Computed values

[RPBE] cubanite (CuFe2S3) (Pnma): compression modulus = 57 GPa; vs measured: bulk modulus 55.3 GPa (orthorhombic cubanite, single crystal, 300 K, single-crystal X-ray compression)
[r2SCAN, Reuss's bound at 300 K] A-type La2O3: compression modulus = 111 GPa; vs measured: bulk modulus 113 GPa (powder, high-pressure equation of state)
[LAK] β-brass (CuZn) (Pm-3m): compression modulus = 120 GPa; vs measured: bulk modulus 116.2 GPa (298 K, adiabatic)
[revTPSS] HoPO4 (I41/amd): compression modulus = 146 GPa; vs measured: bulk modulus 152 GPa (zircon, single crystal, 300 K, high-pressure single-crystal XRD)
[HSE06 hybrid DFT] fcc Au: compression modulus = 148 GPa; vs measured: bulk modulus 167 GPa
[BLYP] delafossite PdCrO2: compression modulus = 154 GPa
[vdW-DF2] Ba4Ru3O10 (Cmce): compression modulus = 92 GPa; vs measured: bulk modulus 113.3 GPa (X-ray diffraction to 5.4 GPa)
[RPBE] chalcopyrite CuGaSe2 (I-42d): compression modulus = 52 GPa; vs measured: bulk modulus 71 GPa (chalcopyrite)